Simulation summary

compound	symmetry	system	functional	remark	result	lab value
titanite-type CaGe2O5	C2/c	Cr substituting for Ge (Cr(Ge)) (6-fold site), 1 out of 8	r2SCAN+rVV10	doubtful	calculated widest gap in the density of states around EF 1.395 eV	-
orthorhombic Mg5Rh2Pt	Pbam	neutral Rh-on-Pt antisite defect (Rh(Pt)), relative to the pure elements, supercell of 32 atoms	r²SCAN	-	formation energy 0.8 eV	-
rhombohedral MgCu2Se2	R-3m	(11-20) surface plane, 15.7 Å thick film	GGA-PBEsol	-	surface energy γ 0.5 J/m^2	-
hexagonal RbNiBr3 (rubidium nickel tribromide)	P6_3/mmc	(11-20) surface plane, 14.5 Å thick film	HSE	not the ground state	surface energy γ 0.1 J/m^2	-
Ti3Ni3GeSi2	-	(10-10) thin film, approximately 10 Å thick, indexed in the ordered unit cell, with V on the outermost Si sites	HSE	-	calculated band gap 0.0 eV	-
tetragonal KInTe2	I4/mcm	neutral vacancy on the K sublattice (V(K)), relative to the pure elements, supercell of 32 atoms	HSE	doubtful: it includes the strain energy of another functional's geometry	formation energy 3.0 eV	-
open-framework silicon (Si24)	-	substitutional Na (Na(Si)) (site 2 of 3), 1 out of 36	HISS	-	calculated widest gap in the density of states around EF 0.567 eV; calculated energy separation between the highest filled and lowest empty states 0.567 eV; total magnetic moment per cell 1 μB; maximum local spin moment 0.268 μB	undoped Si (Si24, Cmcm): band gap = 1.35 eV (quasi-direct)
hexagonal HfNbRh6	P-6m2	-	HISS	-	density of states N(E) averaged over approximately EF ± 0.4 eV 0.585 states/eV per atom	-
Sr2Ga3	C2/c	Ge substituting for Ga (site 3 of 3), 1 in 18	r²SCAN	-	density of states N(E) averaged over approximately EF ± 0.4 eV 0.491 states/eV per atom	-
chalcopyrite zinc tin arsenide	-	-	r²SCAN	-	cell volume per atom 25 Å3/atom	volume = 25.04 Å³/atom (diffraction)
Cd5HgTe6	P1	Bi substituting for Cd (site 4 of 5), 1 in 10	GGA-PBEsol	doubtful	substitution energy 1.8 eV	-
monoclinic HfZrCoSi2	C2/m	(0 1 0) surface plane, 5.8 Å thick film	BEEF-vdW	-	vacuum work function 4.3 eV	-
cubic Fr3FeF6	Fm-3m	(1 1 0) surface plane, 10.1 Å thick film	r²SCAN	-	maximum local spin moment 4.172 μB	-
orthorhombic NbW6Mo5	Immm	(0 0 1) surface plane, 20.1 Å thick film	HISS	-	calculated band gap 0.0 eV	-
SrRh2	P63/mmc	Ag substituting for Rh (site 1 of 2), 4.17% Ag	GGA-PBEsol	-	density of states N(E) averaged over approximately EF ± 0.4 eV 1.002 states/eV per atom	-
tetragonal Ni4GeSi	P4mm	Fe substituting for Ni (Fe(Ni)) (12-fold site), 1 out of 16	r²SCAN	-	density of states N(E) averaged over approximately EF ± 0.4 eV 0.455 states/eV per atom	-